Calculated properties

With r2SCAN0, we obtain for Li$_2$ZnSnSe$_4$ (Pc, #7) (based on the r2SCAN crystal structure) a calculated least direct gap of 3.48 eV. Measurements on it find a band gap of 2.0 eV (powder, diffuse reflectance).

Calculations on Fe2BP3O12 (P63/m) with optB86b-vdW yield a volume of 11.5 Å³/atom. Experimentally, Fe2BP3O12 (P63/m) has a volume of 11.52 Å³/atom (293 K, diffraction).

With r2SCANh, we obtain for rutile zinc(II) fluoride (P4$_2$/mnm, #136) a static dielectric constant of 7.3.

With r2SCAN+D4, we obtain for caesium tetrachlorocuprate (Pnma, #62) a lattice constant a of 9.764 Å, a lattice constant b of 7.571 Å and a lattice constant c of 12.291 Å. Experiment gives it a = 9.76, b = 7.609, c = 12.397 Å (diffraction, on the paper's own axes).

Calculations on elpasolite caesium silver bismuth chloride with r2SCAN0 yield a bulk modulus of 28 GPa.

Calculations on alpha-caesium chloride (Pm$\bar{3}$m, #221) with GGA-PBE yield a bulk modulus of 14 GPa. In the lab, CsCl (Pm-3m) shows a bulk modulus of 18.27 GPa (CsCl structure, 298 K, from single-crystal elastic constants).

Calculations on dolerophanite (copper(II) oxysulfate) with r2SCANh yield a calculated least direct gap of 2.65 eV.

Calculations on α-aluminum(III) oxide (R$\bar{3}$c, #167) with RPBE (remark: of the electrons alone, at long wavelengths) yield a refractive index of 1.81 and a birefringence of 0.00836. Measurements on Al2O3 (R-3c) find a refractive index of 1.761 (sapphire, single crystal, at 775 nm) and a size of the birefringence of 0.008 (corundum, ruby and sapphire varieties).

Calculations on B-type samarium sesquioxide with BLYP (remark: 4f levels left out) yield a calculated band gap of 3.77 eV. Experimentally, Sm2O3 (B-form, C2/m) has an optical gap of 5.04 eV (film, 298 K, UV absorption edge).

Calculations on gallium chloride (C2/m, #12) with B3LYP (remark: it relaxed far from the starting structure) yield a formation energy of -1.25 eV/atom. In experiments on it, the formation enthalpy is -525 kJ/mol, or -1.36 eV/atom (298 K, thermochemical tables).

With revPBE+D3, we obtain for Heusler Co$_2$VGa a spin moment of Co of 0.92 μB and a spin moment of V of 0.22 μB.

Calculations on B2 ScAu with r²SCAN yield a lattice constant a of 3.383 Å. In experiments on ScAu (Pm-3m), a = 3.369 Å (experimental lattice constant quoted from earlier work).